Computed values

1. orthorhombic perovskite barium zirconium sulfide: DFT (LDA) calculated widest gap near the Fermi level 0.905 eV, calculated gap between filled and empty levels 0.905 eV; vs observed: band gap = 1.85 eV (distorted perovskite, ceramic, optical measurement)
2. Bi5SbSe6 [P3m1], Pb substituting for Bi (site 3 of 5), 1 of 15 replaced: PBE+D3(BJ) lattice constant a 4.163 Å, lattice constant c 22.84 Å, mean distance from the doped site to its 6 nearest neighbours 3.051 Å, change in volume per atom -0.181 %
3. ReO3-type scandium fluoride, In substituting for Sc, 1 of 8 replaced: DFT-PBE lattice constant a 4.077 Å, mean distance from the doped site to its 6 nearest neighbours 2.073 Å, change in volume per atom 1.105 %
4. Mg2SSe [R3m], Cl substituting for Se (site 1 of 2), 1 in 8: DFT-PBEsol (remark: doubtful) substitution energy 1.1 eV